Computed values

O$_6$Pb$_2$SnTi in Pmm2, #25 (+0.75% biaxial strain in the (001) plane) was studied in HSE06 hybrid DFT, where its calculated electronic band gap equals 3.4 eV.
MgO$_3$Zn$_2$ in Cm, #8 (+1.2% biaxial strain in the (100) plane) was studied in DFT (PBEsol), where its calculated electronic band gap equals 1.5 eV. Experiment gives MgO3Zn2 (alloy, P63mc) a band gap of 3.99 eV (film, optical transmission).
Within PBE0, K2CuAs in Cmcm is found to have a calculated electronic band gap of 2.4 eV.
MoNiTaW in F-43m, #216 was studied in LAK, where its calculated electronic band gap equals 0.0 eV.